Compound & Space group & System & experimental value & Theory & Remark & Result \\
\hline
Al2GeS & I-42d & - & - & r2SCAN & - & ε_elec from r2SCAN 8.90 \\
monoclinic SrNb2O6 & - & - & band gap = 4.18 eV (powder, UV-vis diffuse reflectance absorption edge), density = 5.11 g/cm³ (monoclinic, 298 K) & r²SCANh & - & calculated direct gap E_g^dir 4.39 eV; calculated E_g (with SOC) 4.39 eV; mass density 5.17 g/cm3; energy above the convex hull of competing phases -33 meV atom⁻¹ \\
In5As3Se3 & Cm, #8 & (001) surface & - & r²SCAN+rVV10 & may be polar & surface energy per unit area 0.70 J/m² \\
Mg3ZnS4 & P-43m & - & - & Boltzmann equation in r²SCAN+rVV10 & - & r2SCAN BTE coherent share of κ_lat at room temperature 1.43 %; max-to-min anisotropy ratio of the phonon thermal conductivity at room temperature from r²SCAN BTE calculations 1.00; minimum principal component of κ_ph(300 K) from the BTE at the r²SCAN level 17.44 W m⁻¹ K⁻¹; r2SCAN BTE mode-averaged phonon linewidth normalized by frequency at room temperature 0.81 %; isotropic average of the lattice thermal conductivity tensor at room temperature (Boltzmann transport, r2SCAN meta-GGA) 17.44 W m⁻¹ K⁻¹ \\
Al2Si2O7 & C2/c, #15 & - & - & evGW0 from r²SCAN & - & evGW0 direct band gap 9.21 eV \\
Cr2GeSeO8 & Cmmm, #65 & - & - & r²SCAN+U & - & magnetic moment per atom 0.00 μB/atom \\
Mg4Sb2O9 & P-3c1, #165 & - & - & r2SCAN & - & ε_elec from r2SCAN 3.38 \\
Mg4Mo2O9 & C2/c, #15 & - & - & HSE06 & - & total (electronic + ionic) dielectric constant 14.2 \\
Rh2InAs & P2_1, #4 & - & - & r²SCAN+rVV10 & - & magnetic moment per atom 0.00 μB/atom \\
Sr2Sc2Sn2O & I4/mmm, #139 & temperature: 300, mass of: Sc, mass: 300.0 & - & Boltzmann equation in r²SCAN, with Sc's mass set to 300 & without scattering by electrons; metallic, and in good metals electrons carry most of the heat; the lattice part leaves out scattering by electrons, so may be too high & b-direction κ_ph at room temperature from the Peierls–Boltzmann equation at the r²SCAN level, with one element assigned a different atomic mass 4.13 W m⁻¹ K⁻¹; r²SCAN Boltzmann transport lattice thermal conductivity κ_lat along c at room temperature with an artificial mass for one element 1.16 W m⁻¹ K⁻¹ \\
EuBr2 & Pnnm, #58 & - & - & r2SCAN & - & phonon mean free path at 50% cumulative lattice thermal conductivity at room temperature (BTE, r2SCAN) 4.5 nm; four-phonon contribution to the total scattering rate of heat-carrying phonons at room temperature (BTE, r2SCAN) 26.0 % \\
Cd2GeSiP4 & I-4 & (103) surface & - & r2SCAN & may be polar & surface energy per unit area 0.87 J/m² \\
Sc3Zr2N4 & C2/m, #12 & - & - & r2SCAN & - & mass density 5.27 g/cm3; energy above the convex hull of competing phases 64 meV atom⁻¹; cohesive energy per atom 6.59 eV/atom; total DOS at the Fermi energy 0.29 per eV per atom \\
Ti2Ge & P6_3/mmc, #194 & - & - & r2SCAN & - & transport spin polarisation P_t (negative for minority spin) 0.00 %; minimum plasma energy ħω_p over all directions 0.58 eV; intraband plasma frequency maximised over crystal directions 0.77 eV; ρλ figure of merit 265.2 10⁻¹⁶ Ω m²; ρλ along the best axis 203.8 10⁻¹⁶ Ω m²; highest ρλ among the transport axes 312.2 10⁻¹⁶ Ω m² \\
Mg3NiO4 & Pm-3m, #221 & - & - & r2SCAN & - & highest magnetic moment on any atom 1.55 μB; μ_0M_s 0.00 T; energy by which FM order is favored over the best competing order -212 meV per magnetic atom \\
CuPt-ordered In2SbAs & R3m & - & - & r²SCAN+rVV10 & - & volume per atom 31.4 Å³/atom \\
BaSrBiInO6 & F-43m, #216 & - & - & r²SCAN+rVV10 & - & mass density 7.31 g/cm3; energy above the convex hull of competing phases 47 meV atom⁻¹; cohesive energy per atom 4.82 eV/atom \\
Y2AgS & R-3m & - & - & r2SCAN & - & volume per atom 23.8 Å³/atom \\
BaZr4Te8 & P-3m1, #164 & spin-orbit: if heavy & - & the Boltzmann equation for a metal (r²SCAN, scaled by Ziman's formula, with PBEsol's spin-orbit correction) & - & phonon-limited resistivity at 77 K from the Ziman formula (r2SCAN, including any spin-orbit correction) 28.35 micro-ohm cm \\
Co5O8 & F-43m, #216 & - & - & r2SCAN & - & magnetic moment per atom 0.38 μB/atom \\
MgMo2O4 & Fd-3m, #227 & element: Mo & - & PBEsol+U+V (U and V by linear response) & - & highest PBEsol+U+V on-site magnetic moment 1.73 μB \\
Li2ZnNb4O12 & P1, #1 & - & - & r2SCAN & - & magnetic moment per atom 0.00 μB/atom \\
LiLa2NbO6 & P21/c & - & - & r²SCAN+U & - & ΔE_f -3.41 eV/atom \\
AcNiZn2 & Cmcm, #63 & - & - & r²SCAN, from the optical spectrum & - & ħω_p (Drude) 4.13 eV \\
MgTiNi & P4/nmm, #129 & - & - & r2SCAN & - & B_0 81 GPa \\
Pb2Tm6MnS14 & P3, #143 & - & - & r2SCAN & - & phonon mean free path at 50% cumulative lattice thermal conductivity at room temperature (BTE, r2SCAN) 14.1 nm; four-phonon contribution to the total scattering rate of heat-carrying phonons at room temperature (BTE, r2SCAN) 13.3 % \\
PdSi64 & P-43m, #215 & - & - & r2SCAN & - & B_0 97 GPa \\
BaSe3 & P-421m & - & - & r2SCAN & - & effective mass of electrons 0.57 m0 \\
CaPdF4 & I4/mcm, #140 & - & - & r²SCAN+rVV10 & - & magnetic moment per atom 0.00 μB/atom \\
Lu2Sn2O7 & Fd-3m, #227 & (110) surface & - & r2SCAN & - & surface energy per unit area 2.02 J/m² \\
NaNi3O6 & C2/m, #12 & - & - & harmonic phonons (r²SCAN, with PBEsol+U's Born charges) & - & zero-point energy (r2SCAN) 78.2 meV atom⁻¹; maximum phonon frequency (r2SCAN) 679 1/cm; minimum r2SCAN phonon frequency at cell-doubling zone-boundary points (negative if imaginary) 35 1/cm; ratio of upper to lower edge energy of the lowest-energy phonon gap with the r2SCAN meta-GGA (taken as 1 if gapless) 1.02; harmonic ρc_v(298 K) from r2SCAN 2.538 MJ/(m³·K) \\
TiSn7O16 & Immm & - & - & HSE06 & - & magnetic moment per atom 0.00 μB/atom \\